Computed values

At the SCAN level, Al6CuTi (P4/mmm) shows a density of states within about 0.4 eV of the Fermi level of 0.490 states/eV per atom.
At the PET-OMat-S (machine-learned potential) level, Rh2Sc3 (P-3m1) shows a formation energy of -0.75 eV/atom.
Experimentally, Cd0.5Hg0.5C2N2S2 (I-4) has a band gap of 3.27 eV. At the AM05 level, ordered Cd0.5Hg0.5C2N2S2 (P1) shows a computed widest gap near the Fermi level of 2.525 eV and a computed gap between filled and empty levels of 2.525 eV.
At the PBEsol+D3(BJ) level, an iodine substitutional on selenium (site 4 of 4) in Ga2InSe2Te (P1) (1 in 12) (remark: doubtful: it includes the strain energy of another functional's geometry) shows a substitution energy of 0.71 eV.
According to HISS, a (110)-oriented surface of Co3Ni4Pt2 (C2/m) (9.7 Å film) (remark: doubtful: it includes the strain energy of another functional's geometry) has a surface energy of 1.58 J/m2.
At the r²SCAN level, neutral cobalt on the scandium site in CoGe2ScZr (C2/m) (30-atom cell) shows a density of states within about 0.4 eV of the Fermi level of 0.568 states/eV per atom, a spin polarisation near the Fermi level of -3.67 %, a net spin moment of the cell of 6.152 μB and a largest spin moment on one atom of 1.900 μB.
At the LDA level, a (110)-oriented surface of AgAl4Ni3 (P4/mmm) (4.1 Å film) (remark: doubtful) shows a density of states within about 0.2 eV of the Fermi level of 0.483 states/eV per atom.
At the r²SCAN level, a (100)-oriented surface of CaGe2Rh2 (P4/nmm) (4.2 Å film) shows a work function of 3.96 eV.
At the AM05 level, neutral magnesium on the indium site in AuIn2La3Mg3 (P31m) (27-atom cell, from the pure elements) (remark: doubtful: it includes the strain energy of another functional's geometry) shows a formation energy of 1.29 eV.
According to LDA, neutral tin on the tellurium site (3-fold site) in ordered Sn0.2Ge0.8Se0.6Te0.4 (Cm) (30-atom cell, from the pure elements) (remark: doubtful: it includes the strain energy of another functional's geometry) has a formation energy of 1.31 eV.
According to PBEsol, a (110)-oriented surface of FeTi2V (P4/mmm) (6.2 Å film) (remark: doubtful) has a density of states within about 0.2 eV of the Fermi level of 1.111 states/eV per atom, a spin polarisation near the Fermi level of 8.94 % and a largest spin moment on one atom of 0.883 μB.
According to r2SCAN+rVV10, the (0001) surface of MnNi3 (P63/mmc) (4.0 Å film) has a net magnetic moment of 1.49 μB/atom.
According to vdW-DF, a neutral vacancy on the vanadium sublattice (next to 3 S and 3 Se) in S3SeVW (P3m1) (36-atom cell) (remark: doubtful: the cells may differ in a second way, such as a distortion that only some of them made, so their differences needn't come from the stated change) has a density of states within about 0.4 eV of the Fermi level of 0.300 states/eV per atom, a spin polarisation near the Fermi level of -3.67 % and a net spin moment of the cell of 2.9 μB.
At the LC-ωPBE level, a gold substitutional on silver (site 3 of 3) in Ag3P11 (Cm) (1 in 6) shows a computed widest gap near the Fermi level of 5.736 eV and a computed gap between filled and empty levels of 5.736 eV.
At the ωB97X level, ordered Cd0.25Hg0.25Zn0.5Se (Cm) shows a computed band gap of 5.28 eV.
According to PBEsol, a gold substitutional on germanium in Cu2Sb-type manganese aluminum germanide (P4/nmm) (1 in 8) has a lattice constant a of 3.829 Å, a lattice constant c of 5.937 Å, a mean distance from the doped site to its 9 nearest neighbours of 2.610 Å and a change in volume per atom of 0.935 %.
According to r2SCAN+rVV10, a (010)-oriented surface of Ag2Ba4O (P2_1/m) (11.7 Å film) has a work function of 2.35 eV.
At the r2SCAN+SOC level, a neutral vacancy on the antimony sublattice (next to 2 Al and 2 Ga) in Al2Ga4P3Sb3 (Pm) (24-atom cell, from the pure elements) shows a formation energy of 3.13 eV.
Experiment gives MgB4 (Pnma) a volume of 9.04 Å³/atom (diffraction). According to PBEsol, MgB4 (Pnma) has a volume of 8.8 Å³/atom.
According to AM05, CoNiSbSn (Pmma) has a density of states within about 0.4 eV of the Fermi level of 0.694 states/eV per atom.
According to PET-OMat-S (machine-learned potential), Sb substituting for Sn (next to 4 Ag, 2 Cu and 8 Ni) in Ni8AgCu3Sn4 (P4/mmm) (1 in 8) has a substitution energy of 0.22 eV.
According to BLYP, a (11-20)-oriented surface of PPdSr (P6_3/mmc) (6.1 Å film) (remark: doubtful: it includes the strain energy of another functional's geometry) has a surface energy of 0.76 J/m2.
According to r²SCAN, the (100) surface of Mn3B4 (Immm) (4.4 Å film) has a density of states within about 0.2 eV of the Fermi level of 0.498 states/eV per atom, a spin polarisation near the Fermi level of -31.63 % and a largest spin moment on one atom of 3.599 μB.
According to optB88-vdW, a cadmium substitutional on aluminum (site 1 of 3) in Al6CuPt (Pmmm) (1 in 24) has a density of states within about 0.4 eV of the Fermi level of 0.372 states/eV per atom.
According to r²SCAN, a (001)-oriented surface of BaCuSn2 (Cmcm) (4.6 Å film) has a mean distance to the nearest neighbour of 2.785 Å, a distance between the film's outermost nuclei of 2.722 Å and a shortest distance between two atoms of 2.554 Å.
At the MS2 level, CuAlSSe (Cc) shows a mean electron effective mass of 0.19 m_e.
According to PBEsol, a neutral O vacancy (site 2 of 8) in Mg7ZnO8 (Cm) (32-atom cell, from the pure elements) has a formation energy of 5.38 eV.
At the PBEsol level, a barium substitutional on lanthanum (site 2 of 2) in La2NaNbO6 (R3) (1 in 6) shows a net spin moment of the cell of 0.997 μB and a largest spin moment on one atom of 0.117 μB.
At the PBEsol level, Sr4Mg3Al (P4/mmm) shows a density of states within about 0.2 eV of the Fermi level of 0.773 states/eV per atom, a shear modulus (Hill average) of 15.21 GPa, a Young's modulus (Hill average) of 37.53 GPa, an elastic constant C11 of 34.75 GPa, an elastic constant C12 of 18.27 GPa and an elastic constant C13 of 18.35 GPa.
At the SCAN level, AgHg2InS4 (I-42m) (remark: doubtful: it includes the strain energy of another functional's geometry) shows a formation energy of -0.36 eV/atom.
At the r²SCAN level, AsFe2Ni (I-4) shows a net magnetic moment of 1.22 μB/atom.
According to HSEsol, neutral palladium on the platinum site in CuPdPt2Sc4 (R-3m) (32-atom cell) has a density of states within about 0.4 eV of the Fermi level of 0.475 states/eV per atom.